According to PET-OMat-S (machine-learned potential), half-Heusler TiPtGe [#216] ((110) plane strained biaxially by +2.4%) has an atomic volume of 18.4 Å^3/atom.
According to HSE06 hybrid DFT, sodium thioarsenate [#31] has a ΔHf of -0.82 eV per atom.
At the PBEsol+SOC level, KNaPuCl6 (potassium sodium plutonium chloride) [#8] ((001) plane strained biaxially by +3%) shows a highest spin magnetic moment among all atomic sites of 3.838 μ_B and a maximum absolute site-resolved orbital moment m_orb of 2.980 μ_B.
At the DFT-LDA level, Ni9GeSb2 [P4/mmm] (-1% uniaxial strain along [001]) shows a density of states within about 0.4 eV of the Fermi energy of 0.687 states/eV per atom.
According to MACE-MPA-0 (machine-learned potential), BaPdO3 [P63/mmc] (remark: without LO-TO splitting) has an ω_max(Γ) of 545 cm⁻¹.
According to EAM (force field), PtAg3Cu4 intermetallic [#25] has a minimum optical phonon frequency ω_min at the Γ point (imaginary modes negative) of 82.36 cm⁻¹.
At the SevenNet-l3i5+D3(BJ) (machine-learned potential) level, C22H18Cl2N2Pd [P-1] shows an atomic volume of 9.7 Å^3/atom. When it is measured, the volume is 11.11 Å³/atom (200 K, diffraction).
At the PBEsol+DMFT level, bilayer lanthanum nickelate [#139] shows a maximum dynamically screened moment of a d shell in the paramagnetic state of 1.134 μ_B, a largest equal-time local magnetic moment of any d shell of 1.567 μ_B and a quasiparticle mass enhancement factor m*/mb of 6.853.
At the rMS-RPBEl level, Bi2S2Te [#139] shows a density of states within about 0.2 eV of the Fermi energy of 0.371 states/eV per atom.
At the PET-OMat-S (machine-learned potential) level, Co3Pt intermetallic [#139] shows a ΔHf of -0.06 eV per atom.
According to vdW-DF-cx, W3Cu2Al4 intermetallic [#12] (at the lattice parameters of Ti3Cu2Al4) has a density of states within about 0.2 eV of the Fermi energy of 0.742 states/eV per atom.
According to r²SCAN+D3(BJ)-ATM, K2CdTiO4 (potassium cadmium titanium oxide) [#82] (+2.25% shear, axes [001] and [110]) has a strain energy of 0.564 meV per atom and a σ_shear of 0.474 GPa.
According to TASK, NaMn3O6 (sodium manganese oxide) [#12] has a net magnetic moment μ of 1.00 μB/atom.
At the r2SCAN meta-GGA level, SnSiC4As8 [P-43m] shows an atomic volume of 77.2 Å^3/atom.
At the evGW0@r²SCAN level, Li2HgSiS3Se [#8] shows a theoretical electronic band gap of 3.26 eV.
At the GFN1-xTB (tight binding) level, TaW3Se8 (tantalum tungsten selenide) [#187] (remark: without LO-TO splitting) shows an ω_max(Γ) of 308 cm⁻¹.
At the HSE06 hybrid DFT level, ordered Mg0.375Hg0.125Zn0.5S [#156] shows an atomic volume of 21.7 Å^3/atom.
At the DFT (PBEsol) level, spinel In2CdS4 shows a ΔHf of -0.63 eV per atom.
According to MACE-MPA-0 (machine-learned potential), Sr2LiAl7 intermetallic [#115] has a modulus of rigidity (Hill average) of 29.29 GPa, an E_VRH of 73.32 GPa, an elastic stiffness c11 of 82.48 GPa, an elastic stiffness c12 of 25.12 GPa, an elastic stiffness c13 of 36.25 GPa and an elastic stiffness c33 of 83.92 GPa.
At the r²SCAN+D3(BJ) level, TiVSn2S8 (titanium vanadium tin sulfide) [#164] shows a density of states within about 0.4 eV of the Fermi energy of 0.265 states/eV per atom, a spin polarisation in the vicinity of the Fermi level of 74.38 % and a highest spin magnetic moment among all atomic sites of 1.351 μ_B.
According to r2SCAN meta-GGA, Zr2Cr2CN3 [#44] has a density of states within about 0.2 eV of the Fermi energy of 0.427 states/eV per atom, a spin polarisation in the vicinity of the Fermi level of 40.05 % and a highest spin magnetic moment among all atomic sites of 1.523 μ_B.
At the r2SCAN meta-GGA level, Mn2AgSnTe4 [I-42m] (remark: doubtful) shows a density of states within about 0.2 eV of the Fermi energy of 0.481 states/eV per atom.
At the rev-vdW-DF2 level, Ba4Se3 (barium selenide) [#166] shows a K0 of 26 GPa.
At the optB88-vdW level, Cu2ZnSnS2Se2 [#1] (P1 ordering, 67% unlike pairs) (remark: doubtful: it includes the strain energy of another functional's geometry) shows a ΔE vs. C2 order of -3.249 meV per atom.